DFT results

[PBEsol+D3(BJ)] α-CuInSe2, (110) facet, thickness t = 6.2 Å: ionization energy = 5.2 eV; vs experiment: CuInSe2 (I-42d): ionisation energy 5.65 eV (single crystal, (011) face, photoelectron spectroscopy)
[DFT-LDA] orthorhombic PdS2 [Pbca], 2D form, 2-layer-thick film: ionization energy = 5.4 eV
[GGA-PBE] InAlPSb [R3m], (11-20) surface, 8.5 Å film: ionization energy = 4.9 eV
[GGA-PBE] rock-salt MgS, (001) facet, thickness t = 7.8 Å: ionization energy = 5.6 eV
[GGA-PBEsol] ordered YSc0.5In0.5N2 [C2/m], (010) facet, thickness t = 5.0 Å: ionization energy = 3.4 eV
[GGA-PBEsol] CdPbSSe [R3m], (11-20) surface, 8.1 Å film: ionization energy = 4.9 eV
[GGA-PBE] wurtzite ZnSe [P63mc], (11-20) facet, thickness t = 7.9 Å: ionization energy = 5.8 eV; vs experiment: ZnSe (F-43m): ionisation energy 6.82 eV (vacuum-cleaved surface)
[GGA-PBEsol] Si3GeSn2 [P3m1], (11-20) facet, H-terminated 8.3 Å slab: ionization energy = 4.6 eV
[GGA-PBE] Na2Zn2S3 [P21/c], (010) surface, 3.5 Å film: ionization energy = 4.7 eV
[vdW-DF2] TiGeO4 [Cmmm], (010) facet, thickness t = 13.0 Å: ionization energy = 8.0 eV
[r²SCAN+rVV10] Mo3S4SeTe [Cm], 2D form, 1-layer-thick film (remark: doubtful): ionization energy = 5.5 eV
[GGA-PBE] MgTiO3 (magnesium titanium oxide), thin (0001)-oriented layer, thickness ≈ 9 Å, Sn substituted for the outermost Mg: ionization energy = 5.6 eV
[GGA-PBE] SnS2 (tin sulfide) [Fd-3m], (001) facet, thickness t = 7.8 Å: ionization energy = 6.0 eV; vs experiment: SnS2 (2H polytype, hexagonal layered, P-3m1): ionisation energy 6.44 eV (single crystal, (001) face, 300 K, XPS valence band and secondary electron cut-off)
[r²SCAN+D3(BJ)] PtSSe [P21/m], sheet, 2 layers: ionization energy = 5.6 eV
[r2SCAN meta-GGA] ordered Sc0.5Al0.5N [P4/mmm], (110) facet, thickness t = 4.3 Å: ionization energy = 3.6 eV
[r²SCAN+D3(BJ)] NaCl (sodium chloride), (110) facet, thickness t = 9.9 Å: ionization energy = 6.5 eV; vs experiment: NaCl (Fm-3m): ionisation energy 9 eV
[PBE+D3(BJ)] HfSSe [P3m1], 2D form, 2-layer-thick film: ionization energy = 5.7 eV
[GGA-PBEsol] ZnO (zinc oxide), (10-10) facet, thickness t = 11.2 Å: ionization energy = 5.8 eV; vs experiment: ionisation energy 7.82 eV ((10-10) face)
[HSEsol] ordered Sn0.25Si0.75C [R3m], (11-20) facet, thickness t = 6.4 Å: ionization energy = 5.8 eV
[GGA-PBEsol] Ge2Sb2Te5 [Cm], (010) facet, thickness t = 6.0 Å: ionization energy = 4.4 eV
[HSE06 hybrid DFT] ZrTiO4 [I-4m2], (100) surface, 3.9 Å film: ionization energy = 8.2 eV
[revPBE] Ga3AsSb2 [P3m1], (11-20) facet, thickness t = 4.3 Å: ionization energy = 4.8 eV
[HSE06@PBE] BiSb3Se6 [Cm], 2D form, 2-layer-thick film: ionization energy = 5.5 eV
[GGA-PBE] rutile SnO2 [P42/mnm], (001) surface, 9.7 Å film: ionization energy = 6.5 eV; vs experiment: SnO2 (P42/mnm): ionisation energy 8.6 eV